{"formula": "Zr6Sc2AsP3", "sg": "Amm2, no. 38", "xc": "DFT (PBEsol)", "density of states within about 0.4 eV of the Fermi level [states/eV per atom]": 0.589}
{"formula": "AuZnBi", "sg": "Cmcm", "xc": "r2SCAN+rVV10", "density [g/cm³]": 11.76, "mean distance to the nearest neighbour [Å]": 2.780, "lattice constant a [Å]": 3.350, "lattice constant c [Å]": 4.137, "mean distance from the Au site to its 12 nearest neighbours [Å]": 2.895}
{"formula": "zinc metasilicate", "sg": "Amm2, no. 38", "xc": "SOGGA", "shear modulus (Hill average) [GPa]": 42.91, "Young's modulus (Hill average) [GPa]": 113.9, "Poisson's ratio (Hill average)": 0.327, "longitudinal speed of sound in a polycrystal [km/s]": 6.798, "transverse speed of sound in a polycrystal [km/s]": 3.448}
{"formula": "InAu6Cr", "sg": "P4/mmm, no. 123", "case": "spins antiparallel between neighbouring (001) planes", "xc": "r2SCAN meta-GGA", "magnetic moment [μB per atom]": 0.0}
{"formula": "P4SeO7", "sg": "P-1", "case": "at 2 GPa", "xc": "Hartree-Fock", "theoretical smallest direct gap [eV]": 11.20}
{"formula": "Zn4Sn3S3Se4", "sg": "R3m, no. 160", "xc": "PET-OMat-S (machine-learned potential)", "remark": "doubtful: it relaxed to a cell whose proportions differ from the given one's by over 8%", "volume [Å³ per atom]": 28}
{"formula": "KHgBr3", "sg": "Pm-3m", "xc": "vdW-DF3-opt2", "remark": "without LO-TO splitting", "highest zone-center phonon [cm⁻¹]": 161}
{"formula": "RuW6Ta", "sg": "P4/mmm, no. 123", "xc": "vdW-DF3-opt1", "density of states within about 0.2 eV of the Fermi level [states/eV per atom]": 0.723}
{"formula": "Sr2GeO2Se2", "sg": "C2/m", "xc": "DFT (PBEsol)", "volume [Å³ per atom]": 20}
{"formula": "Sn3AgAu3", "sg": "Cm, no. 8", "case": "biaxially strained by -0.5% in the (100) plane", "xc": "DFT (PBEsol)", "volume [Å³ per atom]": 22}
{"formula": "FeYSrBaO6", "sg": "F-43m, no. 216", "xc": "DFT (PBEsol)", "volume [Å³ per atom]": 13}
{"formula": "C14H24N2NiO15P4", "sg": "C2/c, no. 15", "case": "at 1.5 gigapascals", "xc": "rVV10", "remark": "without LO-TO splitting", "highest zone-center phonon [cm⁻¹]": 3255}
{"formula": "Ni10Pd4CoFe", "sg": "C2/m, no. 12", "xc": "HSE03", "magnetic moment [μB per atom]": 0.9}
{"formula": "PtZrS4", "sg": "P2/m, no. 10", "case": "biaxially strained by +1% in the (100) plane", "xc": "r2SCAN+D3(BJ)", "lattice constant a [Å]": 5.725, "lattice constant b [Å]": 3.651, "lattice constant c [Å]": 5.977, "density [g/cm³]": 5.514, "mean distance to the nearest neighbour [Å]": 2.451, "shortest distance from Zr to its first shell of neighbours [Å]": 2.561}
{"formula": "GaZnAg6", "sg": "P-6m2, no. 187", "case": "at 6 gigapascals", "xc": "r2SCAN meta-GGA", "change in volume [%]": -5.000}
{"formula": "Sn2InAg4Sb", "sg": "I4/mmm, no. 139", "xc": "HSE06 hybrid DFT", "formation energy [eV per atom]": 0.2}
{"formula": "AuPt2", "sg": "Fd-3m, no. 227", "xc": "SCAN+rVV10", "density of states within about 0.2 eV of the Fermi level [states/eV per atom]": 0.524}
{"formula": "AuAg2Sb4", "sg": "C2/m, no. 12", "xc": "TM", "density of states within about 0.2 eV of the Fermi level [states/eV per atom]": 0.521}
{"formula": "Sn5S2Se2Te", "sg": "R3m, no. 160", "case": "biaxially strained by +0.8% in the (10-10) plane", "xc": "r2SCAN meta-GGA", "energy relative to the unstrained cell [meV/atom]": 0.557, "mean in-plane stress, positive in tension [GPa]": 0.411}
{"formula": "VMo2Si2", "sg": "P4/mbm, no. 127", "xc": "PET-OMAD-S (machine-learned potential)", "remark": "without LO-TO splitting", "highest zone-center phonon [cm⁻¹]": 499}
{"formula": "AgNiAs", "sg": "F-43m, no. 216", "xc": "PET-OMat-S (machine-learned potential)", "formation energy [eV per atom]": 0.1}
{"formula": "C9H5N", "sg": "P-1", "case": "-0.75% biaxial strain in the (001) plane", "experiment": "unstrained C9H5N (P-1): volume 11.57 Å³/atom (173 K, diffraction)", "xc": "PET-OMAD-S+D3(BJ) (machine-learned potential)", "volume [Å³ per atom]": 10}
{"formula": "AgNi5P", "sg": "P4/mmm, no. 123", "xc": "PET-OMat-S (machine-learned potential)", "elastic constant C44 [GPa]": 62.60, "Poisson's ratio (Hill average)": 0.340, "longitudinal speed of sound in a polycrystal [km/s]": 5.462, "transverse speed of sound in a polycrystal [km/s]": 2.688, "elastic Debye temperature [K]": 390.7}
{"formula": "xenotime-type lutetium phosphate", "experiment": "refractive index 1.675 (at 589 nm, in the basal plane)", "xc": "DFT (PBEsol)", "onset of strong absorption (10 per μm) [eV]": 6.663, "reflectance at 589 nm [%]": 9.714, "refractive index at 589 nm": 1.906, "extinction coefficient at 589 nm": 0.000, "refractive index at 193 nm": 2.463, "extinction coefficient at 193 nm": 0.006}